Computed values

formula  symmetry  system  functional  remark  result  lab value
MnFeNi6  No. 123  +1.5% biaxial strain in the (100) plane  MEAM (force field)  -  average volume per atom 11.4 Å^3/atom  -
NaLiNb2O6  R3  at 8 GPa  PBEsol  -  lowest zone-center optical phonon frequency (negative if imaginary) 136.4 cm^-1; ⟨ε_∞⟩ 5.535; polarization-averaged long-wavelength refractive index 2.353; Δn (n_e − n_o) -0.030  -
HfTaAl2  No. 156  -  PBE  -  density ρ 9.292 g/cc; average nearest-neighbor distance 2.869 Å; a-axis lattice constant 3.004 Å; lattice constant c 28.36 Å; mean bond length between the Hf site and its 12 nearest neighbours 3.054 Å  -
AgInS2 (AIS)  No. 140  -  r2SCAN  doubtful  directionally averaged hole effective mass (harmonic mean) 2.116 m0  -
Fe6TeSe5  No. 146  at 4 GPa  RPBE  -  maximum local spin moment 2.669 μ_B  -
C54 titanium disilicide  No. 70  -0.75% uniaxial strain along [100]  PBEsol  -  D(E) averaged from about 0.2 eV below to about 0.2 eV above E_F 0.380 states/eV per atom  -
alpha-quartz SiO2  P3221  -  PET-MAD-S 1.6 (machine-learned potential)  -  average volume per atom 12.6 Å^3/atom  volume = 12.54 Å³/atom (diffraction)
ordered Si0.5Ge0.5  No. 186  on the lattice of SiSn  MACE-MPA-0 (machine-learned potential)  -  shear modulus (VRH average) 28.27 GPa; Hill-averaged Young's modulus 62.21 GPa; C11 61.40 GPa; C12 7.70 GPa; C13 4.41 GPa; C33 78.55 GPa  -